rhombohedral Cd7HgS7Se in No. 160
functional: r²SCAN-L
remark: doubtful: it includes the strain energy of another functional's geometry
energy of formation: -0.70 eV/atom

trigonal TaW2CN2 in No. 156
functional: WC
density of states within about 0.2 eV of the Fermi level: 0.334 states/eV per atom

tetragonal InBiTa2O8 in No. 82, with the lattice vectors of InBiV2O8
functional: HSE06 hybrid DFT
mean electron mass: 0.82 m_e

tetragonal C3A in No. 139
functional: DFT (PBEsol)
energy of formation: -3.05 eV/atom
experiment: Ca3Al2O6 (Pa-3): formation enthalpy = -857.5 kcal/mol, or -3.38 eV/atom (298 K)

stibivanite (Sb2VO5) in No. 15, ferromagnetic (001) sheets with alternating magnetization
functional: DFT (PBEsol)
volume: 14.5 Å³/atom
experiment: Sb2VO5 (C2/c): volume = 14.76 Å³/atom (diffraction)

A15 Mo3Si in Pm-3n
functional: revTPSS
volume: 14.5 Å³/atom
experiment: volume = 14.61 Å³/atom (diffraction)

CrMn2Ni in Fm-3m
functional: DFT-LDA
remark: doubtful
energy of formation: 0.13 eV/atom

chalcopyrite copper aluminum sulfide, (110) in-plane biaxial strain of -1%
functional: HSE06 hybrid DFT
onset of strong absorption (10 per μm): 4.207 eV
reflectance at 589 nm: 17.84 %
refractive index at 589 nm: 2.463
extinction coefficient at 589 nm: 0.000
refractive index at 193 nm: 2.322
extinction coefficient at 193 nm: 1.116
experiment: unstrained CuAlS2 (chalcopyrite, I-42d): refractive index = 2.4